Calculated properties

r²SCAN+D3(BJ)+SOC run on hexagonal Zr2Br3Cl3 (P-62m), neutral vacant zirconium site, 24-atom supercell, referenced to the pure elements finished: defect formation enthalpy ΔHf = 1.66 eV
PET-OMat-S+D3(BJ) (machine-learned potential) run on monoclinic Hg6Te5Se (Pm) finished: HgSe–HgTe mixing energy (R3m endmembers as reference) = 3.940 meV per atom
optB88-vdW run on orthorhombic Ca2MgS3 (Immm) finished: atomic volume = 21.1 Å3/atom
DFT-PBEsol run on tetragonal WCrB2 (I41md), (100)-oriented surface, thickness t = 7.5 Å finished: total magnetic moment per atom = 0.13 Bohr magnetons per atom
DFT-r2SCAN run on La4Sc, slab model of the (110) surface, ~8 Å thick ({100} of the parent cubic lattice) finished: N(E) within ~0.2 eV of EF = 1.667 states/eV per atom
DFT-PBEsol run on orthorhombic NbPt2 (Immm), gold substituting for platinum, substituted fraction x = 1/18 finished: N(E) within ~0.4 eV of EF = 0.545 states/eV per atom
HSE06+D3(BJ) run on LaOBiS2 (P4/nmm) finished: calculated electronic band gap = 1.34 eV; vs experiment: band gap 1.1 eV (layered BiS2-type, ceramic, 300 K, ultraviolet photoemission)
DFT (LDA) run on monoclinic WAlSe4 (C2/m) finished: atomic volume = 20.1 Å3/atom
DFT-r2SCAN run on trigonal Zr8NO2 (P-3m1), (10-10)-oriented surface, thickness t = 17.5 Å finished: calculated electronic band gap = 0.00 eV
DFT (LDA) run on hexagonal ZrO (P-62m), Sb substituting for Zr (6-fold site), 16.7% Sb finished: N(E) within ~0.4 eV of EF = 0.286 states/eV per atom
DFT-r2SCAN run on orthorhombic SrFe2In3 (Cmcm) (remark: not the ground state) finished: N(E) within ~0.4 eV of EF = 0.619 states/eV per atom, spin polarisation near the Fermi level = -42.94 %, largest single-site spin moment (m_max) = 2.837 μ_B
vdW-DF2 run on Cu3Ti-type Cu3Sn, (001)-oriented surface, thickness t = 9.6 Å finished: N(E) within ~0.2 eV of EF = 0.381 states/eV per atom
DFT-PBEsol run on cubic V2MoMn (Fm-3m), zinc substituting for manganese, substituted fraction x = 1/8 finished: ΔE_sub = 1.03 eV
DFT-HSE06 run on orthorhombic Sr2CeO4 (Pbam), (010)-oriented surface, thickness t = 15.4 Å finished: electron affinity χ = 1.04 eV
DFT-HSE06 run on orthorhombic PbO (P212121), (100)-oriented surface, thickness t = 7.9 Å finished: ionization energy = 5.10 eV
DFT-PBEsol run on tetragonal BaSrW2O8 (I-4) finished: direction-averaged hole mass mh (harmonic mean) = 2.561 m0, Hill shear modulus = 28.32 GPa, modulus of elasticity (Hill average) = 74.40 GPa, maximum zone-centre phonon frequency ω_max of the modelled cell = 916.9 cm-1, BaWO4–SrWO4 mixing energy (I41/a endmembers as reference) = 8.141 meV per atom, VRH Poisson's ratio = 0.313
DFT-HSE06 run on tetragonal LaMn2Al2C (P4/mmm), neutral aluminum interstitial, 24-atom supercell, referenced to the pure elements (remark: doubtful: it includes the strain energy of another functional's geometry) finished: defect formation enthalpy ΔHf = 4.73 eV
DFT (LDA) run on L12 AgCu3 (Pm-3m) (remark: doubtful: it includes the strain energy of another functional's geometry) finished: enthalpy of formation = 0.10 eV per atom
DFT-HSE06 run on orthorhombic BaCu2Te2 (Pnma), selenium substituting for tellurium (site 1 of 2), substituted fraction x = 1/16 finished: calculated largest spacing between adjacent energy levels near the Fermi level = 1.309 eV, calculated ε(lowest unoccupied) − ε(highest occupied) = 1.309 eV
HISS run on NiAl5 (P4/mmm), (110) surface, 9.9 Å film finished: calculated electronic band gap = 0.00 eV
DFT-HSE06 run on orthorhombic Sc2Co2Zn (Immm), (100)-oriented surface, thickness t = 11.8 Å finished: N(E) within ~0.2 eV of EF = 0.475 states/eV per atom
DFT-r2SCAN run on triclinic RbICl (P-1), (100)-oriented surface, thickness t = 18.3 Å finished: γ_surf = 0.18 J/m²
r²SCAN+D3(BJ) run on rhombohedral Rh2Pd3 (R-3m), (0001)-oriented surface, thickness t = 11.1 Å finished: N(E) within ~0.2 eV of EF = 2.254 states/eV per atom
DFT-r2SCAN run on tetragonal Cs2GeBr4ClI (I4mm) finished: direction-averaged hole mass mh (harmonic mean) = 0.968 m0, Hill shear modulus = 6.17 GPa, modulus of elasticity (Hill average) = 15.59 GPa, C11 = 19.60 GPa, C12 = 4.95 GPa, C13 = 8.61 GPa
DFT-r2SCAN run on monoclinic Ag2Zn8Ga (C2/m), (001)-oriented surface, thickness t = 19.0 Å finished: average distance from each atom to its closest neighbor = 2.622 angstrom, film thickness measured between the outermost atomic centers = 17.94 angstrom, closest atom–atom distance = 2.550 angstrom
B1WC run on monoclinic In3Al2P3Sb2 (Cm), neutral antimony-on-aluminum antisite defect (next to 4 P), supercell of 30 atoms finished: calculated largest spacing between adjacent energy levels near the Fermi level = 0.395 eV, calculated ε(lowest unoccupied) − ε(highest occupied) = 0.395 eV
DFT-r2SCAN run on MnCO3 (P2/c), Sn substituting for C, 1 in 6 (remark: not the ground state) finished: net spin magnetization integrated over the cell = 30 μ_B, largest single-site spin moment (m_max) = 4.362 μ_B
PET-OMat-S (machine-learned potential) run on Sm2O2S (P-3m1) finished: atomic volume = 17.9 Å3/atom; vs experiment: volume 17.56 Å³/atom (diffraction)
DFT-PBEsol run on tetragonal Y2Ru3PtSi4 (P-4m2) finished: N(E) within ~0.4 eV of EF = 0.446 states/eV per atom
PBEsol+DMFT run on monoclinic Co5Ga (C2/m) finished: largest paramagnetic-state d-shell local moment at long times = 0.813 μ_B, maximum equal-time d-shell moment = 1.617 μ_B, mass enhancement factor = 2.334
DFT-PBEsol run on triclinic Ca2Mg3ZnIn (P-1) finished: N(E) within ~0.4 eV of EF = 0.538 states/eV per atom, Ca2Mg3Zn2–Ca2Mg3In2 mixing energy (C2/m endmembers as reference) = 4.412 meV per atom
DFT (LDA) run on rhombohedral CrZrCN (R3m) (remark: not the ground state) finished: total magnetic moment per atom = 0.54 Bohr magnetons per atom